Simulation summary

Crystal	Symmetry	Case	Theory	Remark	Result	experiment
Ga₂NAs	R3m	Sn at the N position, 1 in every 7 substituted	PBEsol	-	a 3.653 Å; c-axis length 18.32 Å; mean distance between the dopant and its 4 nearest neighbours 2.567 Å; volumetric strain based on volume per atom 6.056 %	-
alpha-GeTe	R3m	neutral Te interstitial, 32-atom cell, Ge-rich	PBE	doubtful: it includes the strain energy of another functional's geometry	ΔEf 3.8 eV	-
orthorhombic W₂C (010) surface	-	12.1 Å thick film	RPBE	doubtful: it includes the strain energy of another functional's geometry	E_surf 3.1 J m⁻²	-
molysite (FeCl3)	R-3	-	LDA	not the ground state	maximum spin magnetic moment on a single atom 3.796 μB	ordered moment = 4.3 μB (for Fe, 4.2 K, neutron diffraction)